Crystal & Symmetry & Case & measured & Method & Remark & Result \\
\hline
HfS3 & P21/m & - & optical gap 2.8 eV (ZrSe3 type, optical absorption) & HISS+SOC & - & calculated maximum bandgap in the neighbourhood of the Fermi energy 2.430 eV; calculated energy of the lowest unoccupied state relative to the highest occupied state 2.430 eV \\
TaNi7 & P-6m2 & neutral Ni vacancy (site 2 of 3), 24-atom cell & - & PBEsol & - & density of electronic states g(E) within roughly 0.4 eV on either side of the Fermi level 1.363 states/eV per atom \\
cubic Ba$_{2}$MgMoO$_{6}$ & Fm$\bar{3}$m, #225 & Cl atom occupying an O lattice site (Cl$_{\mathrm{O}}$), substitution level 1/24 & - & LDA & doubtful & total magnetization of the cell 0.287 Bohr magnetons; largest local spin magnetic moment μ$_{spin}$ 0.070 Bohr magnetons \\
rhombohedral LiUO$_{3}$ & R3c, #161 & - & - & PBEsol & - & largest local spin magnetic moment μ$_{spin}$ 0.846 Bohr magnetons \\
Cu5In & P-62m & (10-10) surface, 7.9 Å film & - & LDA & - & work function Φ 4.67 eV \\
tetragonal Sc$_{5}$Ir$_{4}$Pd & P4/mmm, #123 & (1 1 0)-oriented surface, slab thickness = 4.5 Å & - & PBEsol & - & specific surface energy 1.76 J m-2 \\
monoclinic BaSbAsP & Cm, #8 & - & - & SCAN & doubtful: it includes the strain energy of another functional's geometry & ΔE$_{mix}$ vs. C2/m BaAs$_{2}$P and C2/m BaSb$_{2}$P 16.43 meV atom⁻¹ \\
Sc$_{4}$FeGa & - & thin (010)-oriented layer, ca. 12 Å thick, in the ordered crystal's own setting, outermost Sc sites occupied by Mg & - & PBEsol & - & density of electronic states g(E) within roughly 0.2 eV on either side of the Fermi level 1.090 states/eV per atom \\
rhombohedral Ti$_{2}$FeCoSb$_{2}$ & R3m, #160 & (11$\bar{2}$0)-oriented surface, slab thickness = 8.2 Å & - & PBEsol & - & specific surface energy 1.81 J m-2 \\
Y4Au3Zn & P4/mmm & - & - & PBEsol & without LO-TO splitting & ω$_{max}$(Γ) 178 cm⁻¹ \\
ZrTi3Fe4 & P4/mmm & neutral Zr-on-Ti antisite (site 2 of 3), 32-atom cell & - & PBEsol & doubtful & density of electronic states g(E) within roughly 0.4 eV on either side of the Fermi level 0.563 states/eV per atom \\
Ta5Fe & P4/mmm & (101) surface, 9.1 Å film & - & r²SCAN+rVV10 & doubtful: it includes the strain energy of another functional's geometry & specific surface energy 3.19 J m-2 \\
cubic AuCu$_{7}$ & Fm$\bar{3}$m, #225 & neutral Cu-on-Au antisite (Cu$_{\mathrm{Au}}$), copper-rich, 32 atoms/cell & - & HSE06 & doubtful: it includes the strain energy of another functional's geometry & formation energy E$_{f}$ -0.12 eV \\
tetragonal Rb$_{2}$PdH$_{2}$ & I4/mmm, #139 & (0 0 1)-oriented surface, slab thickness = 12.7 Å & - & HISS & - & ionization potential (IP) 2.28 eV \\
tetragonal ordered GaAs$_{0.25}$Sb$_{0.75}$ & P$\bar{4}$m2, #115 & neutral Cu interstitial defect (Cu$_{\mathrm{i}}$), 32 atoms per supercell, pure elements as reference & - & PBEsol & - & formation energy E$_{f}$ 1.41 eV \\
beta-TaNO & P21/c & (100) surface, 9.8 Å film & - & r2SCAN & - & ionization potential (IP) 7.09 eV \\
tetragonal Al$_{3}$AsSb$_{2}$ & I$\bar{4}$m2, #119 & neutral Sb-on-Al antisite (Sb$_{\mathrm{Al}}$) (next to 2 As and 2 Sb), 54 atoms per supercell, pure elements as reference & - & PBEsol & - & formation energy E$_{f}$ 1.70 eV \\
tetragonal ScHfRuCo & P4mm, #99 & - & - & r2SCAN & - & ΔE$_{f}$ -0.60 eV atom⁻¹ \\
hexagonal Mn$_{4}$GaC$_{2}$As & P$\bar{6}$m2, #187 & - & - & PBEsol & doubtful & ΔE$_{f}$ -0.16 eV atom⁻¹ \\
rhombohedral Sr$_{2}$CaAl$_{9}$ & R$\bar{3}$m, #166 & - & - & BLYP & - & density of electronic states g(E) within roughly 0.4 eV on either side of the Fermi level 0.410 states/eV per atom \\
Ta2WMo & P4/mmm & (110) surface, 9.1 Å film & - & PBEsol & - & work function Φ 4.79 eV \\
tetragonal Au$_{2}$Cu$_{2}$SnBi & I4mm, #107 & - & - & PBEsol & without LO-TO splitting & ω$_{max}$(Γ) 192 cm⁻¹ \\
orthorhombic platinum monogermanide & - & (1 1 0)-oriented surface, slab thickness = 9.4 Å & bulk PtGe (Pnma): band gap 0 eV (a metal, no gap) & HSE06 & - & calculated energy band gap 0.00 eV \\
trigonal RuRhCoAl & P3m1, #156 & (11$\bar{2}$0)-oriented surface, slab thickness = 8.2 Å & - & HSE06 & - & work function Φ 4.20 eV \\